Computed values

Crystal; Space group; System; Method; Remark; Result; experimental value
rutile SnO2; P42/mnm; +2% biaxial strain in the (110) plane; PBEsol; without LO-TO splitting; top zone-centre optical mode 708 cm^-1; unstrained SnO2 (rutile, P42/mnm): highest zone-centre phonon = 776 cm⁻¹ (single crystal, B2g, Raman)
AlFe3Ni3Sb; Amm2, no. 38; -; PBEsol; -; average volume per atom 12.0 Å3/atom; -
Al2Nb; I4/mmm, no. 139; -; PET-OMAD-S (machine-learned potential); -; average volume per atom 16.2 Å3/atom; -
CdI2-type Se2Sn; -; uniaxial strain ∥ [1-100]: -2.25%; PBE+D3(BJ); -; average volume per atom 25.4 Å3/atom; unstrained Se2Sn (P-3m1): volume = 25.73 Å³/atom (diffraction)
Co3Ge2; P-6m2, no. 187; -; PBEsol; -; "DOS within ~0.2 eV of E_F 0.941 states/eV per atom; spin polarisation in the vicinity of the Fermi level -31.09 %; largest single-site spin moment (m_max) 0.767 Bohr magnetons"; -
BiScSeTe2; -; sheet, +1.2% uniaxial strain along a shortest lattice vector; PBEsol; -; in-plane transverse strain -0.244 %; -
orthorhombic tridymite (SiO2); C2221; +0.5% uniaxial strain along [100]; MACE-MPA-0 (machine-learned potential); -; average volume per atom 15.9 Å3/atom; unstrained SiO2 (C2221): volume = 15.08 Å³/atom (diffraction)
Na2HgO2; I4/mmm; +0.8% biaxial strain in the (001) plane; WC; doubtful; m_h* (harmonic average over directions) 1.917 m₀; -
AlB2-type HfB2; P6/mmm; -0.8% uniaxial strain along [0001]; MACE-MPA-0 (machine-learned potential); -; lowest optical phonon frequency at Γ (imaginary shown as negative) 370.3 cm^-1; -
NiPd4Pt3Si8; Pm, no. 6; uniaxial strain ∥ [100]: -1.5%; LDA; -; "unit-cell edge length a 5.410 angstrom; b 3.515 angstrom; c 11.87 angstrom; D_calc 9.522 g cm⁻³; nearest-neighbor distance averaged over all atoms 2.380 angstrom; shortest Pt–X distance (X in the first shell) 2.355 angstrom"; -
Hg4S3Se; P3m1; -; Stillinger-Weber (force field); -; elastic stiffness constant C44 20.44 GPa; -
HfTi2N3; P-3m1; -; PBE; -; "unit-cell edge length a 3.092 angstrom; c 7.492 angstrom; D_calc 8.464 g cm⁻³; nearest-neighbor distance averaged over all atoms 2.166 angstrom"; -
MgGeNP; P3m1; -; HSE06; -; computed lowest direct band-gap energy E_dir 2.809 eV; -
N6Ti3VW2; Amm2, no. 38; -; MS2; -; DOS within ~0.4 eV of E_F 0.373 states/eV per atom; -
YNbSe4; P-6m2; on the lattice of ScNbSe4; LDA (VWN); -; DOS within ~0.2 eV of E_F 1.004 states/eV per atom; -
AlGaSb2; P3m1, no. 156; uniaxial strain ∥ [11-20]: -0.75%; PBEsol; -; "E(ε) − E(0) 0.453 meV per atom; axial stress under uniaxial loading (tensile positive) -0.630 GPa"; -
W2S3Te; Imm2; +2.4% biaxial strain in the (010) plane; PBE+D3(BJ); -; "E(ε) − E(0) 16.60 meV per atom; half-trace of the in-plane stress tensor (compression negative) 5.569 GPa"; -
Mo2O8TiV; Pmmm, no. 47; -; PBE; -; formation enthalpy -2.25 eV per atom; -
C5Hf2Ta3; R-3m, no. 166; -; r²SCAN; doubtful: it includes the strain energy of another functional's geometry; formation enthalpy -0.93 eV per atom; -
Mo7W; Im-3m, no. 229; -; EAM (force field); -; average volume per atom 15.7 Å3/atom; -
AlAg; Cmmm; -; PBEsol; -; "D_calc 6.778 g cm⁻³; nearest-neighbor distance averaged over all atoms 2.699 angstrom; unit-cell edge length a 2.882 angstrom; b 5.024 angstrom; c 4.564 angstrom; mean Al-site bond distance (CN = 10) 2.814 angstrom"; -
BaFe2O7Sb2; R32, no. 155; -; PBE+U; -; average volume per atom 19.2 Å3/atom; -
Hf3O8Ti; P-4m2, no. 115; -; r²SCAN; -; computed band-gap energy 2.77 eV; -
Cd5SSe2Te2; R3m, no. 160; -; PBE; -; DOS within ~0.2 eV of E_F 0.220 states/eV per atom; -